DFT results

Q: What does optB86b-vdW give for bismuth sulfochloride (BiSCl) in Pnma, no. 62?
A: The formation energy per atom is -0.77 eV atom⁻¹.
Measurements on it find a formation enthalpy of -207.5 kJ/mol, or -0.7169 eV/atom (powder, 298 K, decomposition pressure measurements).

Q: What does DFT (r2SCAN) give for Li2ZnGa2 in R-3m?
A: The formation energy per atom is -0.21 eV atom⁻¹.

Task: estimate the r2SCAN+rVV10 result for lithium calcium antimonide (LiCaSb) in P4/nmm, no. 129.
Answer: formation energy per atom -1.09 eV atom⁻¹

Task: estimate the r2SCAN+rVV10 result for Mg2SbN3 in Cmcm.
Answer: formation energy per atom -0.54 eV atom⁻¹

Task: estimate the DFT-PBEsol result for strontium rhodium hydride (SrRhH₃) in Pm3̄m, no. 221.
Answer: formation energy per atom -0.61 eV atom⁻¹

Q: What does DFT-PBE give for intermetallic SrAu₃Be in P4mm, no. 99?
A: The formation energy per atom is -0.53 eV atom⁻¹.

Q: What does DFT (r2SCAN) give for tetragonal bismuth titanate?
A: The formation energy per atom is -2.23 eV atom⁻¹.

Q: What does rev-vdW-DF2 give for tantalum monosulfide (TaS) in P6̄m2, no. 187?
A: The formation energy per atom is -0.79 eV atom⁻¹.

Q: What does r2SCAN+rVV10 give for gadolinium tin sulfide (Gd₂SnS₄) in I4̄2d, no. 122?
A: The formation energy per atom is -1.78 eV atom⁻¹.

Q: What does r2SCAN+D4 give for bismuth gold oxide (BiAuO₃) in P1̄, no. 2?
A: The formation energy per atom is -0.70 eV atom⁻¹.

Q: What does DFT (r2SCAN) give for molybdenum trioxide (MoO₃) in R3̄c, no. 167?
A: The formation energy per atom is -1.95 eV atom⁻¹.
Experimentally, MoO3 (phase not stated) has a formation enthalpy of -745.6 kJ/mol, or -1.9319 eV/atom (298 K, nonstoichiometric compound).

Task: estimate the DFT (r2SCAN) result for Rb2Sn2O3 in R-3m.
Answer: formation energy per atom -1.57 eV atom⁻¹

Task: estimate the DFT (r2SCAN) result for Ca₂KLiO₈P₂ in P3̄, no. 147.
Answer: formation energy per atom -2.88 eV atom⁻¹

Task: estimate the r2SCAN+rVV10 result for ClI₂Sc in Immm, no. 71.
Answer: formation energy per atom -1.75 eV atom⁻¹

Q: What does DFT (r2SCAN) give for intermetallic Cu₉Al₁₆ in Fm3̄m, no. 225?
A: The formation energy per atom is -0.21 eV atom⁻¹.

Task: estimate the DFT (r2SCAN) result for B₅Li₃O₉ in P2₁, no. 4.
Answer: formation energy per atom -2.53 eV atom⁻¹

Q: What does r2SCAN+rVV10 give for intermetallic Re₂Cu₈Al₅ in I4/mmm, no. 139?
A: The formation energy per atom is -0.24 eV atom⁻¹.

Q: What does DFT (r2SCAN) give for copper mercury sulfide (CuHgS₂) in I4̄2d, no. 122?
A: The formation energy per atom is -0.21 eV atom⁻¹.

Q: What does DFT (r2SCAN) give for mercury thallium antimonide (HgTl₂Sb) in P4/nmm, no. 129?
A: The formation energy per atom is 0.01 eV atom⁻¹.

Q: What does DFT (r2SCAN) give for Ca2TaN3 in C2/m?
A: The formation energy per atom is -1.45 eV atom⁻¹.

Task: estimate the r2SCAN+rVV10 result for Br₄Ga₂I₃K in P1̄, no. 2.
Answer: formation energy per atom -1.01 eV atom⁻¹

Task: estimate the hybrid DFT (HSE06) result for rubidium sodium indium fluoride (Rb₂NaInF₆) in Fm3̄m, no. 225.
Answer: formation energy per atom -2.85 eV atom⁻¹

Task: estimate the DFT (r2SCAN) result for F₃K₃P₄ in P2/m, no. 10.
Answer: formation energy per atom -1.68 eV atom⁻¹

Q: What does DFT (r2SCAN) give for ZrTi2Ta in C2/m?
A: The formation energy per atom is 0.17 eV atom⁻¹.

Task: estimate the DFT-PBE result for tetragonal lithium indium oxide.
Answer: formation energy per atom -1.70 eV atom⁻¹

Q: What does DFT (r2SCAN) give for beryllium tungsten nitride (Be₄WN₄) in P6₃/mmc, no. 194?
A: The formation energy per atom is -0.89 eV atom⁻¹.

Q: What does hybrid DFT (HSE06) give for Ba3TaCuAs4 in Pnma?
A: The formation energy per atom is -0.98 eV atom⁻¹.

Task: estimate the DFT (r2SCAN) result for Cs2BrClF2 in Cmmm.
Answer: formation energy per atom -1.98 eV atom⁻¹

Task: estimate the r2SCAN+rVV10 result for B₂HfO₆Zn in P312, no. 149 (treated as non-magnetic).
Answer: formation energy per atom -2.75 eV atom⁻¹

Task: estimate the r2SCAN+rVV10 result for Cu₂SSiTe₂ in Cc, no. 9.
Answer: formation energy per atom -0.17 eV atom⁻¹

Task: estimate the HSE06+D3 result for bismuth bromide (BiBr₃) in P2₁/c, no. 14.
Answer: formation energy per atom -0.75 eV atom⁻¹
In the lab, it shows a formation enthalpy of -63 kcal/mol (298 K).

Task: estimate the DFT (r2SCAN) result for cesium lithium vanadium sulfide (Cs₂LiVS₄) in Fddd, no. 70.
Answer: formation energy per atom -1.40 eV atom⁻¹